KRu2As2 (I4/mmm) by r²SCAN+rVV10 -> mean atomic volume 21.0 Å³/atom
LaCu4Fe3O12 (Im-3) by r²SCAN+U -> mean atomic volume 9.8 Å³/atom
Co1 Ga2 Mn1 Th1 (No. 44) by r2SCAN -> mean atomic volume 18.2 Å³/atom
Cr1 O3 Ti1 (No. 2) by r²SCAN+U -> mean atomic volume 10.2 Å³/atom
F6 Rb2 Re1 (No. 225) by r2SCAN -> mean atomic volume 18.0 Å³/atom
CdInAlTe4 (I-4) by HSE06 -> mean atomic volume 34.5 Å³/atom
Bi1 Hf1 Mg1 (No. 129) by PBE -> mean atomic volume 24.4 Å³/atom
Hf3 S3 Se2 Te1 (No. 36) by r²SCAN+rVV10 -> mean atomic volume 25.7 Å³/atom
As2Te10Cl4 (P1) by r²SCAN+D4 -> mean atomic volume 35.4 Å³/atom
Cu1 I2 O2 Tl4 (No. 69) by r²SCAN+rVV10 -> mean atomic volume 27.7 Å³/atom
Cd1 Cu2 S4 Si1 (No. 121) by HSEsol -> mean atomic volume 18.8 Å³/atom [measured: Cd1 Cu2 S4 Si1 (Pmn21): volume 19.24 Å³/atom (diffraction)]
B4 Lu1 Y1 (No. 191) by r2SCAN -> mean atomic volume 11.6 Å³/atom